Calculated properties

monolayer MoSe2 on Sb(0001)
functional: r²SCAN+rVV10
unrelaxed work of separation W_sep: 0.266 J/m²
interlayer distance: 3.47 angstrom
contact work function: 4.23 eV
change in E_vac after adding the 2D layer: -0.0182 eV

Mo(110) on an AlN(10-10) substrate, coincidence cell 2
functional: r²SCAN+rVV10
shortest distance across the interface: 2.10 angstrom
interface dipole Δ: 0.978 eV

Ta2Ni3Be (space group P63/mmc)
functional: DFT (r2SCAN)
ρ: 12.36 g cm⁻³
decomposition energy ΔE_d (compound minus competing phases): 61 meV atom⁻¹
cohesion energy: 5.90 eV/atom
DOS(E_F): 0.70 per eV per atom

GaAs1−xSbx (x = 0.5)/InP heterojunction on a (001) InP substrate
functional: HSE06+SOC
conduction band offset of InP with respect to GaAs0.5Sb0.5: -0.154 eV
valence band offset of GaAs0.5Sb0.5 with respect to InP: 0.797 eV
calculated band gap of GaAs0.5Sb0.5: 0.741 eV
calculated band gap of InP: 1.38 eV
experimental value: the interface of GaAs0.5Sb0.5 with InP: valence band offset 0.62 eV (GaAs0.5Sb0.5's edge is the higher, approximate, type-II alignment)

KAlF4(001)/ScNbO4(110) heterojunction, coincidence cell 2
functional: r²SCAN+rVV10 with HSE06 band edges
valence band offset of KAlF4 with respect to ScNbO4: -2.23 eV
conduction band offset of KAlF4 with respect to ScNbO4: 2.33 eV

monolayer ZrSe2 on PdBi2
functional: r²SCAN+rVV10
unrelaxed work of separation W_sep: 0.475 J/m²
interlayer distance: 3.12 angstrom
contact work function: 3.79 eV
change in E_vac after adding the 2D layer: 1.31 eV

Zr5Te4 (space group I4/m, no. 87)
functional: DFT (r2SCAN)
heat of formation: -1.0 eV/atom

SiGe(110)–Ir2Si interface
functional: r²SCAN with HSE06 band edges
Φ_Bn: 0.818 eV
Φ_Bp: 0.217 eV

BiGaO3/NaSbO3 heterojunction on a (001) CaTiO3 substrate
functional: a dielectric-dependent hybrid+SOC
remark: this method failed a lab check: barrier for electrons
conduction band offset of NaSbO3 with respect to BiGaO3: -1.47 eV

PbCa2O4 (space group Pbam, no. 55)
functional: G₀W₀@r²SCAN
calculated QP gap at the G0W0 level: 3.13 eV
experimental value: optical gap 2.94 eV (from a Tauc plot, at an unstated temperature, by diffuse reflectance, on a powder)

MgTiO3(0001)/Ca2AsI(0001) heterojunction
functional: r²SCAN+rVV10 with HSE06 band edges
valence band offset of MgTiO3 with respect to Ca2AsI: -1.61 eV
conduction band offset of MgTiO3 with respect to Ca2AsI: 1.55 eV

Ag(111) on a SrN2O6(111) substrate
functional: r²SCAN+rVV10
shortest distance across the interface: 2.49 angstrom
interface dipole Δ: -0.447 eV